ferroelectric lithium niobate by GGA-PBE (remark: doubtful: it includes the strain energy of another functional's geometry) => ΔE relative to C2/c -31.40 meV per atom
Fe4O5 (No. 63) by GGA-PBE => near-Fermi-level density of states (DOS, window half-width ≈ 0.4 eV) 0.668 states/eV per atom, spin polarization P close to the Fermi level -82.22 %, largest local magnetic moment (spin contribution) 3.761 Bohr magnetons
Fe3NiB2 (No. 42), [001] axis strained uniaxially by -2% by GGA-PBEsol => maximum first-shell Fe–neighbour separation r_max 2.669 angstrom, mean transverse strain ε_trans 0.653 %
NbWS4, sheet, +2% uniaxial strain in its plane, at right angles to a shortest lattice vector by r²SCAN => vacuum work function 6.1 eV
sulvanite-type copper tantalum telluride by GGA-PBEsol => atomic volume 25 Å³ per atom
double perovskite Sr2ZnMoO6 (No. 87) by GGA-PBE => ΔHf -2.5 eV atom⁻¹
HfVSi4 (Amm2), at 10 GPa by r²SCAN => near-Fermi-level density of states (DOS, window half-width ≈ 0.2 eV) 0.505 states/eV per atom
HfTi2SiO8 (C2/m), -2% biaxial strain in the (001) plane by GGA-PBE => effective mass of electrons 1.07 m0
HfZr2S6, 2D slab, uniaxially strained in-plane by +0.75%, normal to a shortest lattice vector by GGA-PBEsol => resulting in-plane strain in the transverse direction -0.134 %
Al2PAs (No. 160), ε_biax = +3% in the (0001) plane by GGA-PBEsol => energy difference ΔE with respect to the unstrained lattice 19.68 meV per atom, average in-plane stress (tensile positive) 4.703 GPa
orthorhombic iron tetraboride, under 10 GPa pressure by r²SCAN => atomic volume 7 Å³ per atom [observed: FeB4 (Pnnm) at ambient pressure: volume = 7.28 Å³/atom (diffraction)]
Na3Li3CdBr8 (C2/m), +1.5% biaxial strain in the (100) plane, other dimensions held by GGA-PBEsol => effective mass of electrons 0.38 m0
FeF3 (Pm-3m) by GGA-PBEsol => computed E_gap 0.0 eV
indium antimonide (InSb) (No. 59) by DFT-LDA => near-Fermi-level density of states (DOS, window half-width ≈ 0.4 eV) 0.451 states/eV per atom
MnFePt6 (No. 123) by GGA-PBE => unit cell dimension a 3.916 angstrom, lattice constant c 7.847 angstrom, crystallographic density Dx 17.68 g/cm^3, ⟨dNN⟩ 2.759 angstrom
FeCo2Ni3 (P2/m), +1.5% biaxial strain in the (001) plane, other dimensions held by DFT-LDA => computed E_gap 0.0 eV